[DFT (PBEsol)] Rb3FeO4 (space group #139): atomic volume = 19.4 Å3/atom
[PET-OMAD-S (machine-learned potential)] Ge5Si10C (space group #156), biaxial ε∥ = +1%, (0001) plane: atomic volume = 19.9 Å3/atom
[DFT-LDA] Sc3Cu2Ag3 (space group #189): atomic volume = 16.7 Å3/atom
[PET-OMat-S (machine-learned potential)] FePd4Ni4 (space group #139): atomic volume = 13.1 Å3/atom
[DFT (PBE)] DyFe8Cd3 (space group R3m): atomic volume = 15.0 Å3/atom
[MACE-MPA-0 (machine-learned potential)] Al2SSe2 (space group #9), uniaxial strain ∥ [001]: -1%: atomic volume = 24.6 Å3/atom
[DFT-LDA] LiGa6Al (space group #123), under 10 GPa pressure: atomic volume = 14.5 Å3/atom
[rev-vdW-DF2] HfMoS2Te2 (space group #187): atomic volume = 23.3 Å3/atom
[DFT (PBEsol)] Ca2HfNb3Ir4 (space group #21), under 2 GPa pressure: atomic volume = 20.2 Å3/atom
[vdW-DF3-opt2] half-Heusler HfPtPb (space group F-43m): atomic volume = 22.1 Å3/atom
[EAM (force field)] Mo4Co3Ni3 (space group #156): atomic volume = 13.6 Å3/atom
[DFT (PBEsol)] ordered Ti0.25Zr0.75Co (space group #47): atomic volume = 14.7 Å3/atom
[DFT (r2SCAN)] tetragonal ZrO2: atomic volume = 11.3 Å3/atom [expt.: volume = 11.16 Å³/atom (diffraction)]
[CHGNet 0.3.0 (machine-learned potential)] Nb3Ni4 (space group #139), biaxial ε∥ = +1.5%, (110) plane: atomic volume = 14.2 Å3/atom
[MACE-MPA-0 (machine-learned potential)] AuAgNi2In (space group R3m): atomic volume = 16.3 Å3/atom
[PET-OMat-S (machine-learned potential)] CaY2Pt3 (space group #123): atomic volume = 21.6 Å3/atom